Q: What does PBE give for monoclinic Sr₂FeWO₆?
A: The atomic volume is 12.7 Å³ per atom.
In experiments on it, the volume is 12.57 Å³/atom (diffraction).

Q: What does r2SCAN give for Ti3Nb2Ge3 [P63/mcm]?
A: The atomic volume is 16.8 Å³ per atom.

Task: estimate the r²SCAN+U result for La₂CoMnO₆ [C2/m].
Answer: atomic volume 11.8 Å³ per atom

Q: What does r2SCAN give for Ce₃Pt₂Sn₃ [Cmcm]?
A: The atomic volume is 25.4 Å³ per atom.